First-principles data

r2SCANh gives HfAg [P4/nmm] a cell length a of 3.426 angstrom and a unit-cell edge length c of 6.596 angstrom.
rVV10 predicts that Rb4Ge(P2S6)2 [C2/c] has a cell length a of 12.138 angstrom, a lattice parameter b of 7.992 angstrom, a unit-cell edge length c of 23.650 angstrom and a lattice parameter β of 99.53 °.
Experimentally, CeAl2 (Fd-3m) has a = 8.11 Å (MgCu2 (C15) type, X-ray diffraction). r2SCAN+rVV10 predicts that CeAl2 [Fd-3m] has a cell length a of 7.960 angstrom.
Experiment gives LiMnPO4 (Pnma) a = 10.419, b = 6.088, c = 4.73 Å (150 K, four-circle X-ray diffraction, on the paper's own axes). BLYP gives LMP [Pnma] a cell length a of 10.656 angstrom, a lattice parameter b of 6.184 angstrom and a unit-cell edge length c of 4.823 angstrom.
Measurements on Zn3P2 (P42/nmc) find a = 8.097, c = 11.45 Å (tetragonal). vdW-DF2 predicts that alpha-trizinc diphosphide [P42/nmc] has a cell length a of 8.396 angstrom and a unit-cell edge length c of 12.106 angstrom.
When Ba(IO3)2·H2O (C2/c) is measured, b = 7.981 Å (single crystal, 295 K, single-crystal X-ray diffraction, on the paper's own axes). HSE06+D3 predicts that Ba(IO3)2·H2O [C2/c] has a cell length a of 13.078 angstrom, a lattice parameter b of 7.945 angstrom, a unit-cell edge length c of 8.863 angstrom and a lattice parameter β of 130.90 °.
Experiment gives CeVO4 (I41/amd) a = 7.377, c = 6.485 Å (zircon, powder x-ray diffraction). r2SCAN+rVV10 predicts that cerium orthovanadate [I41/amd] has a cell length a of 7.348 angstrom and a unit-cell edge length c of 6.454 angstrom.
Measurements on FeCr2S4 (Fd-3m) find a = 9.998 Å (spinel). r2SCAN0 predicts that spinel FeCr2S4 [Fd-3m] has a cell length a of 10.057 angstrom.
As measured, Bi2ZnB2O7 (Pba2) has a = 10.823, b = 11.016, c = 4.884 Å (293 K, diffraction, on the paper's own axes). PBE0 gives bismuth zinc oxyborate [Pba2] a cell length a of 10.846 angstrom, a lattice parameter b of 11.050 angstrom and a unit-cell edge length c of 4.896 angstrom.
revTPSS gives MnGeAs2 [I-42d] a cell length a of 5.786 angstrom and a unit-cell edge length c of 10.980 angstrom.
Experimentally, ZnCr2O4 (Fd-3m) has a = 8.328 Å (spinel). PBE0 gives zinc chromite [Fd-3m] a cell length a of 8.319 angstrom.
Experimentally, NdB6 (Pm-3m) has a = 4.128 Å (cubic). MS2 predicts that neodymium hexaboride [Pm-3m] has a cell length a of 4.110 angstrom.